TaBiP2O10 [Pm]
functional: MACE-MPA-0 (machine-learned potential)
V/N: 13.7 Å³/atom

Ag2NiSn [Fm-3m], at 3 GPa
functional: PET-OMat-S (machine-learned potential)
V/N: 16.8 Å³/atom

AgAlS2 [Pm]
functional: PBEsol
V/N: 19.1 Å³/atom
experiment: AgAlS2 (P3m1): volume 18.14 Å³/atom (diffraction)

rock-salt TiN [Fm-3m], at 3 GPa
functional: PBE
V/N: 9.5 Å³/atom
experiment: TiN (Fm-3m) at ambient pressure: volume 9.51 Å³/atom (diffraction)

HfSnSi2O8 [I-4m2], -2.4% biaxial strain in the (001) plane
functional: MACE-MPA-0 (machine-learned potential)
V/N: 10.6 Å³/atom

In4PAsSb2 [R3m], -1% biaxial strain in the (0001) plane
functional: PBEsol
V/N: 30.2 Å³/atom

GdGaAl2O6 [R3]
functional: MACE-MPA-0+D3(BJ) (machine-learned potential)
V/N: 10.1 Å³/atom

ordered Ga0.5Al0.5P [Pmc21]
functional: PBEsol
V/N: 20.3 Å³/atom

MgZnSn2O6 [R3]
functional: PBE+D3
V/N: 11.8 Å³/atom

MoWO5 [I4mm]
functional: WC
V/N: 17.6 Å³/atom

TiMo3S4Te4 [P3m1]
functional: rVV10
V/N: 22.4 Å³/atom

CuIn5S4Se4 [Cmm2]
functional: r2SCAN
V/N: 26.5 Å³/atom

LiAlS2 [P3m1]
functional: PBE
V/N: 20.2 Å³/atom

YFe2BGe [Cmcm]
functional: PBE
V/N: 14.3 Å³/atom

Ni3Ag [Fm-3m]
functional: PET-OMat-S (machine-learned potential)
V/N: 12.5 Å³/atom

GeSi3C3Sn [Pmm2], +1.5% uniaxial strain along [100]
functional: PET-MAD-S 1.6 (machine-learned potential)
V/N: 13.6 Å³/atom

CuS [P42/mmc]
functional: PET-MAD-S 1.6 (machine-learned potential)
V/N: 17.7 Å³/atom
experiment: CuS (P63/mmc): volume 17.04 Å³/atom (diffraction)

Ti2Mo4Co7 [R3m]
functional: PBEsol
V/N: 12.3 Å³/atom

L12 Cu3Pd
functional: PBEsol
V/N: 12.2 Å³/atom
experiment: volume 12.56 Å³/atom (diffraction)

zinc-blende CdS [F-43m], at 1 GPa
functional: LDA
V/N: 23.8 Å³/atom
experiment: CdS (F-43m) at ambient pressure: volume 24.81 Å³/atom (diffraction)

In2GaAl3N6 [Cm], -2.25% biaxial strain in the (001) plane
functional: PET-OMat-S (machine-learned potential)
V/N: 12.1 Å³/atom

PbHfN2 [P3m1]
functional: PET-MAD-S 1.6+D3(BJ) (machine-learned potential)
V/N: 19.2 Å³/atom

In2Al3PAs4 [Cm]
functional: PBE+D3(BJ)
V/N: 24.4 Å³/atom

HfTaC2 [C2/m], P4/mmm order
functional: PBE
V/N: 11.8 Å³/atom